Q: What does r2SCAN+rVV10 give for yttrium oxyiodide (YOI) [P4/nmm]?
A: The calculated minimum direct band gap is 4.121 eV.

Q: What does GGA-PBEsol give for the strontium titanium tin oxide SrTi2SnO6 [P4/mmm]?
A: The calculated minimum direct band gap is 1.605 eV.

Q: What does HSE06@PBE give for ordered In0.75Al0.25P [Amm2] (-1% uniaxial strain along [010])?
A: The calculated minimum direct band gap is 1.681 eV.
In experiments on In0.75Al0.25P (alloy, P63mc), the band gap is 2.05 eV (nanostructure, 300 K, cathodoluminescence).

Task: estimate the HSE06@PBE result for ordered Mg0.375Zn0.625O [Pm] (-1% uniaxial strain along [001]).
Answer: calculated minimum direct band gap 3.428 eV

Q: What does HSE06@PBE give for a two-dimensional structure of ordered Sn0.5Ge0.5O?
A: The calculated minimum direct band gap is 3.050 eV.

Task: estimate the mBJ result for quartz (silica) [P3_221] (+2.4% biaxial strain in the (10-10) plane, other dimensions held).
Answer: calculated minimum direct band gap 8.209 eV
Experiment gives unstrained SiO2 (P42/mnm) an optical gap of 8.75 eV (single crystal, 290 K, optical absorption threshold).

Q: What does GGA-PBE give for cubic SrTiO3 [Pm-3m]?
A: The calculated minimum direct band gap is 2.173 eV.
Experiment gives it a smallest direct gap of 3.75 eV (cubic perovskite).

Q: What does HSE06@PBE give for rock-salt lithium chloride [Fm-3m] (-0.8% uniaxial strain along [001])?
A: The calculated minimum direct band gap is 7.896 eV.
As measured, unstrained LiCl (NaCl structure, Fm-3m) has a band gap of 9.5 eV (approximate value).

Task: estimate the HSE06@PBE result for Sn2Hf4SiGeO16 [P-4m2] (+1.6% uniaxial strain along [110]).
Answer: calculated minimum direct band gap 5.160 eV

Task: estimate the HSE06@PBE result for Ga2BAl3N6 [P31m] (+2% biaxial strain in the (0001) plane, other dimensions held).
Answer: calculated minimum direct band gap 4.334 eV

Task: estimate the HSE06@PBE result for the zirconium tin platinum selenide ZrSnPtSe6 [R3] (+1.6% biaxial strain in the (0001) plane, other dimensions held).
Answer: calculated minimum direct band gap 1.520 eV

Task: estimate the r2SCAN+rVV10 result for 2H-molybdenum ditelluride [P6_3/mmc] (+2% biaxial strain in the (0001) plane).
Answer: calculated minimum direct band gap 0.961 eV
In experiments on MoTe2 (P63/mmc), the smallest direct gap is 1.06 eV (roughly, as the A exciton's energy, at an unstated temperature, by spectroscopic ellipsometry, on exfoliated multilayer flakes).

Q: What does HSE06@PBE give for a two-dimensional structure of W3S5Se (+1.5% uniaxial strain along a shortest lattice vector)?
A: The calculated minimum direct band gap is 2.244 eV.

Q: What does PBEsol+U give for LaLiSb2O7 [I-4m2]?
A: The calculated minimum direct band gap is 0.243 eV.

Q: What does HSE06@PBE give for MgF2 [Pa-3]?
A: The calculated minimum direct band gap is 9.672 eV.
When MgF2 (P42/mnm) is measured, the optical gap is 11.8 eV (single crystal).

Task: estimate the PBE0@PBE result for ordered Cd0.5Zn0.5Se [P3m1] (at 4 GPa).
Answer: calculated minimum direct band gap 2.515 eV
In the lab, Cd0.5Zn0.5Se (alloy, F-43m) at ambient pressure shows a band gap of 2.1 eV (experimental value quoted from Adachi's 2009 compilation).

Q: What does HSE06 give for bismuth selenide (Bi2Se3) [Pnma] (at 3 GPa)?
A: The calculated minimum direct band gap is 1.279 eV.
In experiments on Bi2Se3 (rhombohedral tetradymite, R-3m) at ambient pressure, the band gap is 0.22 eV (10 K, luminescence).

Task: estimate the HSE06@PBE result for Sn2SiGeO8 [Immm].
Answer: calculated minimum direct band gap 3.297 eV

Q: What does HSE06 give for Pb2ZrTiO6 [Pmm2] (remark: doubtful: the cell's symmetry or starting geometry may have kept it from a lower structure)?
A: The calculated minimum direct band gap is 3.619 eV.

Q: What does LDA give for a two-dimensional structure of LiSbSe2 (+2% biaxial strain in its plane) (remark: doubtful: the gap is so narrow that the bands may be crossed or inverted)?
A: The calculated minimum direct band gap is 0.041 eV.

Task: estimate the MS2 result for ordered Ge0.5Si0.5O2 [P2_1] (+3% uniaxial strain along [100]).
Answer: calculated minimum direct band gap 4.327 eV

Task: estimate the WC result for wurtzite-derived magnesium germanium nitride (+3% uniaxial strain along [010], other dimensions held).
Answer: calculated minimum direct band gap 2.530 eV
In the lab, MgGeN2 (Pna21) shows a band gap of 4.28 eV (film, optical transmittance).

Task: estimate the vdW-DF-cx result for yttrium orthoaluminate (YAlO3) [R32].
Answer: calculated minimum direct band gap 4.139 eV

Q: What does GW (G0W0@PBE) give for ordered Ga0.5Al0.5N [P3m1]?
A: The calculated minimum direct band gap is 3.835 eV.